{"compound": "(110)-oriented cubic Au2MnAl surface", "space_group": "Fm-3m", "method": "DFT (r2SCAN)", "γ_surf [J/m2]": 1.02}
{"compound": "orthorhombic Al5As3S3", "space_group": "Pmm2", "method": "r2SCAN+rVV10, without spin-orbit coupling, averaged at 300 K, over all directions", "avg. mh* [m₀]": 0.422}
{"compound": "monoclinic Cu2Fe2Ge4O13", "space_group": "P21/m", "method": "r2SCAN+U", "mean atomic volume [Å^3/atom]": 12.0, "observed": "volume 11.75 Å³/atom (170 K, diffraction)"}
{"compound": "monoclinic AgFeCl5", "space_group": "C2/c", "method": "r2SCAN+rVV10", "formation enthalpy [eV/atom]": -0.86}
{"compound": "monoclinic BaIn2P2", "space_group": "P21/m", "method": "G0W0 from r2SCAN, with spin-orbit coupling where it matters, averaged at 300 K, over all directions", "average hole effective mass (G0W0) [m₀]": 0.675}
{"compound": "tetragonal CuZn2GaS4", "space_group": "I-42m", "method": "r2SCAN+rVV10", "a-axis lattice thermal conductivity at room temperature (r2SCAN, phonon BTE) [W/m-K]": 17.21, "b-axis κl at room temperature obtained by solving the BTE with the r²SCAN functional [W/m-K]": 17.21, "c-axis lattice thermal conductivity at room temperature from the Boltzmann transport equation with r2SCAN [W/m-K]": 18.29, "phonon mean free path at 50% cumulative lattice thermal conductivity at room temperature (BTE, r2SCAN) [nm]": 298.7, "r2SCAN-BTE orientationally averaged lattice thermal conductivity at room temperature in the isotopically pure limit [W/m-K]": 17.90, "r2SCAN BTE 4ph share of heat-carrying phonon scattering at room temperature [%]": 16.0}
{"compound": "orthorhombic MgSeO3", "space_group": "Pnma", "method": "hybrid DFT (HSE06)", "calculated Eg [eV]": 5.60}
{"compound": "rhombohedral Mo2O3", "space_group": "R-3c", "system": "temperature: 300, mass of: O, mass: 48.0", "method": "Boltzmann equation in r2SCAN, with O's mass set to 48", "average frequency-normalised phonon broadening at room temperature from Boltzmann transport in r2SCAN with a modified mass for one element [%]": 0.32, "relative coherence contribution to the lattice thermal conductivity at room temperature (BTE, r2SCAN, one element's mass changed) [%]": 0.84, "four-phonon contribution to the total scattering rate of heat-carrying phonons at room temperature with one element's mass modified (BTE, r2SCAN) [%]": 2.0, "mean free path Λ50 at which the normalized cumulative κ_lat reaches 0.5 (r²SCAN BTE, one element's mass modified, T = 300 K) [nm]": 45.2}